Q: What does r2SCAN meta-GGA give for Ga2AlP2Sb (P3m1) (at 3 GPa)?
A: The lowest optical phonon at the zone centre (negative if imaginary) is 50.91 cm⁻¹, the mean lattice thermal conductivity at 300 K is 24.86 W/(m K), the lattice thermal conductivity across the c axis at 300 K is 29.18 W/(m K), the lattice thermal conductivity along the c axis at 300 K is 16.25 W/(m K) and the mean lattice thermal conductivity at 300 K with a single isotope of each element is 25.42 W/(m K).

Q: What does GAM give for TiNbZn6 (P4/mmm, no. 123)?
A: The volume is 15.5 Å³/atom.

Q: What does r2SCAN meta-GGA give for Y4InGa3Se2 (Pm, no. 6)?
A: The mean distance from Ga to its 3 nearest neighbours is 2.504 Å and the mean distance from In to its 3 nearest neighbours is 2.581 Å.

Task: estimate the GGA-PBEsol result for Ba2MnZn2As2O2 (I4/mmm, no. 139) (-0.5% biaxial strain parallel to (001)).
Answer: volume 18.4 Å³/atom

Q: What does HSE06 hybrid DFT give for FeAsTe (P21/c) (-3% uniaxial strain along [010])?
A: The volume is 17.2 Å³/atom.

Task: estimate the r2SCAN meta-GGA result for GaAl2P2N (Imm2, no. 44).
Answer: volume 16.8 Å³/atom

Task: estimate the r2SCAN meta-GGA result for L21 VMn2Si (under 7.5 GPa) (remark: without LO-TO splitting).
Answer: top optical phonon 397 cm-1

Task: estimate the HSE06 hybrid DFT result for Ag3Si2 (R-3m, no. 166).
Answer: energy of formation 0.31 eV/atom

Q: What does HSE06 hybrid DFT give for CaYPt2 (C2)?
A: The volume is 22.5 Å³/atom.

Task: estimate the r2SCAN meta-GGA result for Mg3Nb2O8 (R-3m, no. 166) (remark: doubtful).
Answer: hole mass (harmonic mean over directions) 2.450 m_e

Task: estimate the r2SCAN meta-GGA result for KLi3TiS4 (P-43m, no. 215).
Answer: volume 25.3 Å³/atom

Task: estimate the GGA-PBEsol result for spinel ZnGa2O4 (Fd-3m, no. 227) (uniaxial strain ε = -1.5% along [110]) (remark: without LO-TO splitting).
Answer: top optical phonon 688 cm-1
When unstrained ZnGa2O4 (Fd-3m) is measured, the highest zone-centre phonon is 714 cm⁻¹ (Raman).